Computed values

formula & space group & system & method & average volume per atom [Å^3/atom] & experimental value \\
\hline
tetragonal YPt₂Si₂ & #129 & - & CHGNet 0.3.0 (machine-learned potential) & 17.4 & - \\
trigonal Al₂GaP₂As & #156 & -3% biaxial strain parallel to (101̄0) & GGA-PBE & 20.9 & - \\
orthorhombic Lu₂FeB₂C₂ & #72 & - & GGA-PBE & 13.3 & - \\
ZrGeN2 & P4/mmm & - & MACE-MPA-0 (machine-learned potential) & 12.3 & - \\
rock-salt ZrC & #225 & +2.4% biaxial strain parallel to (110) & GGA-PBEsol & 13.2 & unstrained ZrC (Fm-3m): volume = 12.98 Å³/atom (298 K, diffraction) \\
trigonal ordered Mg₀.₅Zn₀.₅O & #156 & - & PET-OMAD-S (machine-learned potential) & 11.9 & - \\
tetragonal MgN₂ & #139 & - & LDA & 9.5 & - \\
α-Si3N4 & P31c & - & GFN1-xTB (tight binding) & 11.4 & volume = 10.49 Å³/atom (diffraction) \\
rhombohedral MgHfO₃ & #161 & - & GGA-PBEsol & 11.2 & - \\
trigonal Al₃P₂As & #164 & +3% biaxial strain parallel to (0001) & GFN1-xTB (tight binding) & 17.5 & - \\
delta-GaSe & P63mc & - & PBE+D3(BJ) & 24.6 & volume = 24.41 Å³/atom (diffraction) \\
rhombohedral CoNi₂Cu₂ & #160 & -1.5% biaxial strain parallel to (0001) & MACE-MPA-0 (machine-learned potential) & 11.0 & - \\
rhombohedral YSc₂InN₄ & #160 & - & GGA-PBEsol & 12.3 & - \\
trigonal Cd₂HgZnS₄ & #156 & -1.6% biaxial strain parallel to (0001) & GGA-PBE & 24.2 & - \\
tetragonal FeCo₂NiAl₈ & #123 & under 4 GPa pressure & GGA-PBEsol & 14.4 & - \\
NaBiTi2O6 & I-42m & - & SevenNet-0 (machine-learned potential) & 11.7 & - \\